{"formula": "ordered CdSe0.2Te0.8", "sg": "I4/mmm, #139", "lab value": "CdSe0.2Te0.8 (alloy, F-43m): band gap = 1.43 eV (photoluminescence)", "xc": "DFT-PBE", "calculated band gap [eV]": 0.00}
{"formula": "RuW2NbO8", "sg": "Cmmm", "case": "+4.5% uniaxial strain along [001]", "xc": "DFT-PBEsol", "calculated band gap [eV]": 0.00}
{"formula": "BiPb3Sb5Te12", "case": "sheet", "xc": "PBE0@PBE", "calculated band gap [eV]": 1.76}
{"formula": "ordered Hf0.125Ti0.875Si", "sg": "Cm, #8", "case": "ε_[010] = -2.4%, uniaxial", "xc": "DFT-r2SCAN", "calculated band gap [eV]": 0.00}